YScTi₂O₇ in C2, no. 5, ε_[100] = -2%, uniaxial | PBEsol (remark: doubtful) | conduction-band effective mass 3.74 m0
Hg3SSe2 in I-4m2 | Stillinger-Weber (force field) | cell volume per atom 27.1 Å³ per atom
beta-Nb₂N, -1.2% (0001) biaxial strain | LDA | cell volume per atom 12.8 Å³ per atom
VNb3N4 in R-3m | PET-MAD-S 1.6 (machine-learned potential) | cell volume per atom 10.3 Å³ per atom
Ho2NiGa10 in I4/mmm | PBE | ΔE_f -0.35 eV per atom
ZrSnS₃Se in P3m1, no. 156 | PBE+D3(BJ) | D_calc 4.692 g/cm^3 | mean nearest-neighbour distance 2.591 Å | a-axis lattice constant 3.678 Å | c 11.63 Å | mean Zr-site bond distance (CN = 6) 2.620 Å
YbSi in Cmcm, no. 63 | PBE (remark: doubtful) | D(E) averaged from about 0.2 eV below to about 0.2 eV above E_F 0.390 states/eV per atom | average Fermi velocity 3.837 10⁵ m/s
2H-BaMnO₃ in P6₃/mmc, no. 194 | r²SCAN | cell volume per atom 13.7 Å³ per atom; vs measured: volume = 13.54 Å³/atom (diffraction)
In2MoO6 in P-31m | vdW-DF-C09 | hole conductivity effective mass (directional harmonic mean) 1.020 m0
CaZrO₃ in P3m1, no. 156, +1% (0001) biaxial strain | HSE06@PBE | theoretical band gap E_g 5.52 eV
Ge₂Ga₂Te₅ in P-3m1, no. 164, +1% (0001) biaxial strain | rev-vdW-DF2 (remark: doubtful) | D(E) averaged from about 0.2 eV below to about 0.2 eV above E_F 0.380 states/eV per atom | total energy per atom referenced to zero strain 1.189 meV/atom
GeSb2Se2Te2, sheet, -1.5% biaxial strain in its plane | TPSS (remark: doubtful) | VBM depth below vacuum 5.57 eV
HfO₂ in P4₂/nmc, no. 137, +2.25% (001) biaxial strain | PET-OMAD-S (machine-learned potential) | total energy per atom referenced to zero strain 18.81 meV/atom | average in-plane stress (σ_xx + σ_yy)/2 (tensile > 0) 12.02 GPa
LaNiAuTl₄ in Pnma, no. 62 | PBE | cell volume per atom 24.3 Å³ per atom
Sr₂BiNbO₆ in Pmm2, no. 25 | r2SCAN+rVV10 (remark: doubtful) | hole conductivity effective mass (directional harmonic mean) 1.137 m0
TlAl2CAs in P4mm, +2% biaxial strain in the (001) plane | LDA (remark: doubtful: the average over energy may be far from the value at the Fermi level itself, and can even change the other way) | D(E) averaged from about 0.2 eV below to about 0.2 eV above E_F 0.081 states/eV per atom
AgLiTaNbO₆ in R3, no. 146, cell parameters taken from NaLiTaNbO₆ | PBE | mean nearest-neighbour distance 1.982 Å | mean Ag-site bond distance (CN = 6) 2.537 Å
LiCuIBr in P3m1 | r²SCAN | cell volume per atom 26.7 Å³ per atom
NbVO₄ in Cmmm, no. 65, +1.5% (001) biaxial strain | PBEsol (remark: not the ground state) | maximum first-shell bond length around oxygen 2.018 Å | lattice strain perpendicular to the (001) planes -1.602 %
NaAuO₂ in C2/m, no. 12 | PBE | D_calc 7.374 g/cm^3 | mean nearest-neighbour distance 2.135 Å | a-axis lattice constant 6.840 Å | b 3.050 Å | c 6.240 Å | angle β between the conventional lattice vectors a and c 119.3 degrees
CdZnTe2 in Pmm2, +1% biaxial strain in the (001) plane | PBE | conduction-band effective mass 0.06 m0
Pb₂Sn₄S₃Se₃ in P2/m, no. 10, -1.6% (001) biaxial strain | PBEsol | maximum first-shell bond length around tin 2.922 Å | lattice strain perpendicular to the (001) planes 1.730 %
Ta₃Nb₃CN₂ in P3m1, no. 156 | r²SCAN | D(E) averaged from about 0.2 eV below to about 0.2 eV above E_F 0.359 states/eV per atom
ScAlN2 in P4/mmm, +2% biaxial strain in the (001) plane | PBE | a-axis lattice constant 3.124 Å | c 4.293 Å | D_calc 3.961 g/cm^3 | mean nearest-neighbour distance 2.147 Å | shortest bond length from Sc to its first coordination sphere 2.147 Å | maximum first-shell bond length around scandium 2.209 Å